Computed values

Calculations on Ra2Ge [Fm-3m] with r²SCAN yield an E_form of -0.45 eV per atom.
With r²SCAN, we obtain for langasite-type BNGS an E_form of -2.88 eV per atom.
Calculations on Li4WO5 [I4] with r²SCAN yield an E_form of -2.36 eV per atom.
With rev-vdW-DF2, we obtain for W3MoS8 [P-6m2] an E_form of -0.91 eV per atom.
Calculations on KSmMo2O8 [I-4] with r²SCAN yield an E_form of -2.62 eV per atom.
With r²SCAN, we obtain for Sr2PbO4 [Pbam] an E_form of -2.27 eV per atom. Experiment gives it a formation enthalpy of -1565 kJ/mol (powder, 298.15 K, isoperibol solution calorimetry in 6M HCl).
Calculations on Sc2ReSi2 [P4/mbm] with r²SCAN yield an E_form of -0.76 eV per atom.
With r²SCAN, we obtain for MgZnAl2 [Cmcm] an E_form of -0.03 eV per atom.
Calculations on MnGe2Se4 [R-3m] with r²SCAN yield an E_form of -0.41 eV per atom.
With r²SCAN, we obtain for NaCl-type protactinium nitride an E_form of -1.78 eV per atom.
With HSE, we obtain for KPO3 [P21/c] (no spin) an E_form of -2.36 eV per atom. When KPO3 (monoclinic, P21/c) is measured, the formation enthalpy is -1246 kJ/mol.
Calculations on ScRhGe [P-62m] with r²SCAN yield an E_form of -1.06 eV per atom.
With r²SCAN, we obtain for Bi3W2AsO12 [P1] an E_form of -1.80 eV per atom.
With r²SCAN, we obtain for TaNb3C4 [Cmmm] an E_form of -0.65 eV per atom.
With r2SCAN0, we obtain for Ag7Hf6F31 [R-3] an E_form of -3.31 eV per atom.
Calculations on Ca16Zr9Ta7O41N7 [P1] with r²SCAN yield an E_form of -3.14 eV per atom.